DFT results

When stannite copper zinc germanium sulfide is calculated with r2SCANh, the calculated E_gap is 1.53 eV. In the lab, Cu2ZnGeS4 (I-42m) shows a band gap of 2.25 eV (stannite, 300 K, direct).

We ran HSE06 with spin-orbit coupling on Cd3O2(SO4) [P-1] and found that its calculated E_gap is 3.16 eV.

We ran an optimally tuned hybrid with spin-orbit coupling on BaMgO2 [P3121] and found that its calculated E_gap is 5.74 eV.

When Ti2MoC3 [Pnma] is calculated with r2SCAN, the calculated E_gap is 0.00 eV.

When VAs (vanadium arsenide) [P63/mmc] (NSP calculation) is calculated with r2SCAN, the calculated E_gap is 0.00 eV. When VAs (Pnma) is measured, the band gap is 0 eV (metallic, no gap).

When Mg2RhCu3 [R-3m] is calculated with r2SCAN+rVV10, the calculated E_gap is 0.00 eV.

When Ti2TcOs [Fm-3m] is calculated with r2SCAN+rVV10, the calculated E_gap is 0.00 eV.

When TaWMo [Fmm2] is calculated with r2SCAN, the calculated E_gap is 0.00 eV.

We ran r2SCAN+rVV10 on Ge7Sb2Te10 [R3m] (NSP calculation) and found that its calculated E_gap is 0.00 eV.

We ran HSE06 on Zn3GaO3N [P3m1] and found that its calculated E_gap is 2.37 eV.

When Ba7CdAs16S32 [P1] is calculated with HSEsol, the calculated E_gap is 2.27 eV.

We ran HSE06 on GdHBrF [R-3m] and found that its calculated E_gap is 5.43 eV.

When InGa3Se4 [P63mc] is calculated with DD-r2SCANH with spin-orbit coupling, the calculated E_gap is 1.85 eV.

We ran HSE06 on SrWN3 [P21/c] and found that its calculated E_gap is 1.73 eV.

When CsErCdTe3 [Cmcm] is calculated with HSE06 (remark: 4f levels left out), the calculated E_gap is 2.20 eV.

When Ag8MoSb7S8 [P1] is calculated with HSE06, the calculated E_gap is 0.00 eV.

When Ga7AlP8 [F-43m] is calculated with HSE06, the calculated E_gap is 2.27 eV.

We ran HSE06 on MgScAlO4 [P2/m] and found that its calculated E_gap is 5.93 eV.

We ran HSE06 on LiSr8Mn15Sb16 [Cm] and found that its calculated E_gap is 0.00 eV.

We ran HSE06+D3 on In2AsP [I-42d] and found that its calculated E_gap is 1.09 eV.

When paralstonite barium calcium carbonate is calculated with DD-r2SCANH with spin-orbit coupling, the calculated E_gap is 8.45 eV.

We ran G0W0 with spin-orbit coupling on Be2Sn2As3P [C2] and found that its calculated E_gap is 1.43 eV.

We ran PBE0 on ZnHfF6 [Fm-3m] and found that its calculated E_gap is 9.42 eV.

When Mg2Nb2VO8 [C2/c] is calculated with HSE06, the calculated E_gap is 1.82 eV.

When GaSb (gallium antimonide) (start: r²SCAN) is calculated with GW (G₀W₀@r2SCAN), the calculated E_gap is 0.92 eV. In experiments on GaSb (F-43m), the band gap is 0.7 eV (cubic, 300 K).

When Cu2ZnIn2S5 [C2221] is calculated with HSE06, the calculated E_gap is 1.49 eV.

We ran G0W0 with spin-orbit coupling on Sb2Te3 (antimony telluride) [C2/m] and found that its calculated E_gap is 0.43 eV. As measured, Sb2Te3 (phase not stated) has a band gap of 0.3 eV (approximate value, p-type).

We ran HSE06 on Pm2MgSe4 [Fd-3m] (remark: 4f levels left out) and found that its calculated E_gap is 1.87 eV.

We ran HSE06 on BaZnO2 (barium zincate) [Cmcm] and found that its calculated E_gap is 3.87 eV.

When Sn6SiO8 [P63mc] is calculated with HSEsol, the calculated E_gap is 2.39 eV.

We ran HSE06 on Ag8Cd4FeSn3Se12S4 [Cm] and found that its calculated E_gap is 0.00 eV.

We ran G0W0 with spin-orbit coupling on RbHgI3 [P21/c] and found that its calculated E_gap is 3.66 eV.